First-principles data

ordered Mg$_{0.5}$Hg$_{0.5}$O (Pmmn) by PBEsol -> atomic volume 12.2 Å^3/atom
ordered LaP$_{0.25}$As$_{0.25}$Sb$_{0.5}$ (P2/m), [001] axis strained uniaxially by +0.5% by HISS+SOC -> atomic volume 31.7 Å^3/atom
FeBaO$_{3}$ (Pm$\bar{3}$m), (001) plane strained biaxially by -1.5% by BEEF-vdW -> atomic volume 12.4 Å^3/atom; vs experimental value: unstrained FeBaO3 (R3m): volume 13.08 Å³/atom (293 K, diffraction)
NiCaBN (P4/nmm) by LDA -> atomic volume 11.1 Å^3/atom